DFT results

We ran LDA on a nanosheet of bismuth sulphide (+2% in-plane biaxial strain) and found that its electron effective mass m* is 0.21 m0.
When cubic Au<sub>3</sub>NbSe<sub>4</sub> [No. 215] is calculated with r2SCAN, the bulk modulus is 34 GPa.
We ran SCAN on trigonal AsIn<sub>2</sub>N [No. 156] (remark: doubtful) and found that its mean Fermi speed is 3.879 10⁵ m/s.
When tetragonal lead zirconate titanate 50/50 [No. 123] (under 12 GPa pressure) is calculated with HSE03, the theoretical minimum direct band gap is 2.617 eV.
Experiment gives NaF (Fm-3m) a band gap of 11.5 eV. We ran WC on rocksalt sodium fluoride and found that its theoretical minimum direct band gap is 6.428 eV.
When BaSrO4 [I422] is calculated with r2SCAN, the formation energy per atom is -1.9 eV/atom.
We ran optB88-vdW on rhombohedral CdMg<sub>4</sub>S<sub>3</sub>Se<sub>2</sub> [No. 160] and found that its orientationally averaged effective hole mass (harmonic average) is 0.627 m0.
When unstrained RbOs2O6 (Fd-3m) is measured, the volume is 14.34 Å³/atom (2 K, diffraction). When RbOs2O6 [Fd-3m] (-0.75% biaxial strain in the (001) plane) is calculated with MACE-MPA-0 (machine-learned potential), the atomic volume is 15 A^3/atom.